Calculated properties

Within HSE06, Al3NP2 (space group P3m1) is found to have a formation energy of -0.68 eV per atom. CsLiAuBi (space group Ama2) was studied in PET-OMAD-S (machine-learned potential) (remark: without LO-TO splitting), where its highest phonon wavenumber at q = 0 (without LO–TO splitting) equals 313 cm^-1. RbHI2 (space group I4/mcm) was studied in LDA (remark: doubtful: it includes the strain energy of another functional's geometry), where its formation energy equals -1.05 eV per atom. Within MS0, Fe2NiPd (space group Cmmm) is found to have a net magnetic moment μ of 1.74 μ_B/atom. ordered Sc0.5Al0.5N (space group #12) (+2% uniaxial deformation along [100]) was studied in PBEsol, where its mean atomic volume equals 10.0 Å³/atom. L21 NbRu2Al was studied in r2SCAN, where its a-axis lattice constant equals 6.154 Å, its mass density equals 9.177 g/cc, its average nearest-neighbour interatomic distance equals 2.665 Å, its smallest first-neighbour distance of aluminum equals 2.665 Å and its longest Al–X distance (X = first-shell neighbor) equals 2.665 Å. Measurements on it find a = 6.135 Å (diffraction). Ba2SrSi6 (space group #148) was studied in TM, where its average DOS within approximately ±0.4 eV of the Fermi level equals 0.328 states/eV per atom and its ΔE_mix vs. P-3m1 BaSi2 and P-3m1 SrSi2 equals 6.706 meV/atom. Ta4Re (space group #166) was studied in HSE06 (remark: without LO-TO splitting), where its highest phonon wavenumber at q = 0 (without LO–TO splitting) equals 197 cm^-1. WC-type niobium(III) nitride (space group #187) (uniaxial strain ∥ [11-20]: -3%, transverse dimensions constant) was studied in r2SCAN, where its lowest zone-center optical phonon frequency (negative if imaginary) equals 540.9 cm^-1. TaW2Ru (space group #216) was studied in PBEsol, where its formation energy equals -0.04 eV per atom. Li3Lu3Zn2Ag (space group #189) was studied in SevenNet-l3i5 (machine-learned potential), where its elastic stiffness coefficient c44 equals 25.09 GPa, its maximum phonon frequency at Γ (simulation cell) equals 417.4 cm^-1, its ΔE_mix vs. P-62m LiLuZn and P-62m LiLuAg equals -18.75 meV/atom, its νH equals 0.361, its polycrystalline longitudinal sound velocity equals 3.250 km s⁻¹ and its isotropic aggregate VS equals 1.514 km s⁻¹. Within PET-OMat-S (machine-learned potential), hexagonal-diamond Ge (space group P63/mmc) (+2.4% biaxial strain in the (0001) plane) is found to have a mean atomic volume of 25.0 Å³/atom. Measurements on unstrained Ge (Fd-3m) find a volume of 22.63 Å³/atom (298 K, diffraction). Within PBEsol, CoSn4 (space group #68) is found to have an average DOS within approximately ±0.4 eV of the Fermi level of 0.448 states/eV per atom. LuAlNb2O8 (space group Cm) was studied in r2SCAN, where its Al–neighbour distance averaged over the 6 closest atoms equals 1.978 Å and its Lu–neighbour distance averaged over the 6 closest atoms equals 2.157 Å. Within PBEsol, LuInAl2O6 (space group #164) is found to have an electron effective mass m* of 0.37 m₀. α-PbO2-type germanium(IV) oxide (ε_biax = +1.5% in the (001) plane) was studied in r2SCAN, where its mean atomic volume equals 9.3 Å³/atom. Experiment gives unstrained GeO2 (P42/mnm) a volume of 9.26 Å³/atom (diffraction). Hf2PtPd (space group P4/mmm) was studied in PBEsol, where its mean atomic volume equals 17.8 Å³/atom. Within PBEsol, ZnSbAs2 (space group #8) is found to have a polycrystalline longitudinal sound velocity of 3.982 km s⁻¹, an isotropic aggregate VS of 2.072 km s⁻¹ and a θD from elastic constants of 247.5 K. Within PBEsol, BaZrSi2O7 (space group #5) is found to have a modulus of rigidity (Hill average) of 57.88 GPa, a Young's modulus E in the Hill approximation of 151.0 GPa, a νH of 0.304, a polycrystalline longitudinal sound velocity of 6.787 km s⁻¹ and an isotropic aggregate VS of 3.599 km s⁻¹. niobium diarsenide (space group #181) was studied in PBEsol+DMFT, where its maximum PM-phase persistent d-shell moment equals 0.111 μ_B, its largest instantaneous d-shell moment m_inst equals 1.733 μ_B and its QP mass enhancement equals 1.070. SrMgAsBr (space group #129) was studied in LDA, where its electron effective mass m* equals 0.17 m₀. Within PET-OMat-S (machine-learned potential), CoCuSn4 (space group #123) is found to have an elastic stiffness coefficient c44 of 19.50 GPa, a νH of 0.333, a polycrystalline longitudinal sound velocity of 3.473 km s⁻¹, an isotropic aggregate VS of 1.740 km s⁻¹ and a θD from elastic constants of 209.8 K. Within PBEsol, MgGeAs2O8 (space group #12) (same cell size and shape as MgGeP2O8) is found to have a static dielectric constant κ of 9.7. TiPt5P (space group P4/mmm) was studied in PBEsol, where its average DOS within approximately ±0.2 eV of the Fermi level equals 0.595 states/eV per atom, its modulus of rigidity (Hill average) equals 74.77 GPa, its Young's modulus E in the Hill approximation equals 203.9 GPa, its elastic stiffness coefficient c11 equals 330.4 GPa, its elastic stiffness coefficient c12 equals 234.6 GPa and its elastic stiffness coefficient c13 equals 188.3 GPa. MgIr2Sn2 (space group #164) was studied in LDA+SOC (remark: doubtful: it includes the strain energy of another functional's geometry), where its formation energy equals -0.32 eV per atom. BaSrCu3O5 (space group Amm2) (-2% biaxial strain in the (001) plane) was studied in r2SCAN+rVV10, where its mean atomic volume equals 13.6 Å³/atom. Within r2SCAN, Ba2Se2S (space group #36) is found to have a mean nearest-neighbour (NN) separation for sulfur of 2.314 Å. MgTi4InN2 (space group #187) was studied in PET-MAD-S 1.6 (machine-learned potential) (remark: without LO-TO splitting), where its highest phonon wavenumber at q = 0 (without LO–TO splitting) equals 574 cm^-1. Within r2SCAN, GaAl2Sb3 (space group #156) is found to have a lowest zone-center optical phonon frequency (negative if imaginary) of 49.59 cm^-1, a lattice thermal conductivity at 300 K, averaged over x, y and z of 40.32 W m⁻¹ K⁻¹, a κph(300 K) perpendicular to the c axis of 42.49 W m⁻¹ K⁻¹, a κL,c(300 K) of 35.99 W m⁻¹ K⁻¹ and an average κL at 300 K (isotopically pure) of 41.25 W m⁻¹ K⁻¹. Mn2Co3Tl (space group #65) was studied in PBEsol, where its polycrystalline longitudinal sound velocity equals 5.159 km s⁻¹, its isotropic aggregate VS equals 2.693 km s⁻¹ and its θD from elastic constants equals 385.8 K. Within r2SCAN, Ba4Zn (space group I4/mmm) is found to have a mean atomic volume of 52.5 Å³/atom. Within LDA, Mg4ZrSnO8 (space group #10) is found to have a one-third of the trace of the high-frequency dielectric tensor of 3.654 and a static refractive index n(0) averaged over directions of 1.911.